Simulation summary

Q: What does LC-ωPBE give for monoclinic Li4Ba2SrCaBi4 (C2/m)?
A: The bulk modulus is 35 GPa.

Task: estimate the PBEsol result for hexagonal intermetallic ScAgGa (P-62m).
Answer: bulk modulus 98 GPa

Task: estimate the PET-MAD-S 1.6 (machine-learned potential) result for Hf2Zr4Si3 (Amm2).
Answer: bulk modulus 118 GPa

Q: What does SevenNet-0 (machine-learned potential) give for monoclinic Ca4BiSb3O14 (C2/m)?
A: The bulk modulus is 126 GPa.

Task: estimate the PBEsol result for cubic rubidium actinium osmium oxide (Rb2AcOsO6) (Fm-3m).
Answer: bulk modulus 110 GPa

Task: estimate the PET-OMat-S (machine-learned potential) result for monoclinic Sn2Ge6S4Te3Se (Cm).
Answer: bulk modulus 33 GPa

Q: What does PBEsol give for monoclinic intermetallic Fe2Co3Ni4 (C2/m)?
A: The bulk modulus is 226 GPa.

Q: What does PBEsol give for monoclinic intermetallic MgYAg6 (C2/m)?
A: The bulk modulus is 94 GPa.

Q: What does MACE-MPA-0 (machine-learned potential) give for tetragonal intermetallic PdAg4Zn5 (P4/mmm)?
A: The bulk modulus is 89 GPa.

Q: What does r2SCAN give for trigonal Nb4Mn6SiGe (P-3m1)?
A: The bulk modulus is 153 GPa.

Q: What does MEAM (force field) give for monoclinic intermetallic Mn2Fe3Ni2 (C2/m) (remark: not the ground state)?
A: The bulk modulus is 162 GPa.

Task: estimate the r2SCAN result for monoclinic Ga5P2As2Sb (C2).
Answer: bulk modulus 73 GPa

Q: What does PBEsol give for cubic intermetallic PtPdCu2 (Fm-3m)?
A: The bulk modulus is 206 GPa.

Q: What does SevenNet-0 (machine-learned potential) give for orthorhombic Sr2TaNO3 (Cmcm)?
A: The bulk modulus is 112 GPa.

Q: What does EAM (force field) give for triclinic intermetallic Fe2Co5PtNi4 (P-1)?
A: The bulk modulus is 175 GPa.

Q: What does PBEsol give for LaPdGe2 (Cmcm)?
A: The bulk modulus is 101 GPa.

Task: estimate the HSE06 result for tetragonal intermetallic La2CuZn4Al3 (P-4m2).
Answer: bulk modulus 73 GPa

Task: estimate the r2SCAN result for Hf3ZrAu4In2 (Amm2).
Answer: bulk modulus 143 GPa

Q: What does PBEsol give for zircon-type ZrSiO4?
A: The bulk modulus is 221 GPa.
Measurements on it find a bulk modulus of 233.3 GPa (zircon, 293 K, resonant ultrasound spectroscopy).

Q: What does PBEsol give for orthorhombic intermetallic CaPtGa2 (Cmcm)?
A: The bulk modulus is 73 GPa.

Q: What does MACE-MPA-0 (machine-learned potential) give for monoclinic yttrium sulfide (Y5S6) (C2/m)?
A: The bulk modulus is 68 GPa.

Task: estimate the PBEsol result for Nb2TiVO8 (Cmmm).
Answer: bulk modulus 229 GPa

Task: estimate the MACE-MPA-0 (machine-learned potential) result for tetragonal Hg2GePbP4 (I-4).
Answer: bulk modulus 54 GPa

Q: What does SevenNet-l3i5 (machine-learned potential) give for orthorhombic intermetallic AuCu4Mg2Zn2 (Imm2)?
A: The bulk modulus is 94 GPa.

Task: estimate the PBEsol result for monoclinic intermetallic WPt3Ni (C2/c).
Answer: bulk modulus 296 GPa

Task: estimate the PBEsol result for trigonal potassium rhodium selenide (KRhSe2) (P-3m1).
Answer: bulk modulus 59 GPa

Q: What does PBEsol give for MoPt2Cu (P4/mmm)?
A: The bulk modulus is 254 GPa.

Q: What does MACE-MPA-0 (machine-learned potential) give for tetragonal intermetallic YNi2Cu4 (I4/mmm)?
A: The bulk modulus is 114 GPa.

Q: What does MACE-MPA-0 (machine-learned potential) give for TiW5PtAl (Pmm2)?
A: The bulk modulus is 294 GPa.

Q: What does PET-OMat-S (machine-learned potential) give for orthorhombic BaCaMg2P2H2 (Imma)?
A: The bulk modulus is 39 GPa.

Task: estimate the PET-OMat-S (machine-learned potential) result for tetragonal intermetallic Ba2SrCa (P4mm).
Answer: bulk modulus 10 GPa

Task: estimate the MACE-MPA-0 (machine-learned potential) result for orthorhombic yttrium bismuth antimonide (Y5Bi4Sb) (Immm).
Answer: bulk modulus 53 GPa